Simulation summary

cubic PdTe<sub>2</sub> (Pa-3, no. 205) was studied in r2SCAN meta-GGA, where its bulk modulus equals 76 GPa. When PdTe2 (trigonal layered CdI2-type, P-3m1) is measured, the bulk modulus is 62.9 GPa (powder, 300 K, high-pressure XRD). Within r2SCAN meta-GGA, the (010) surface of LiAl2PS2 (Cmc21) is found to have a surface energy σ of 0.27 J m⁻².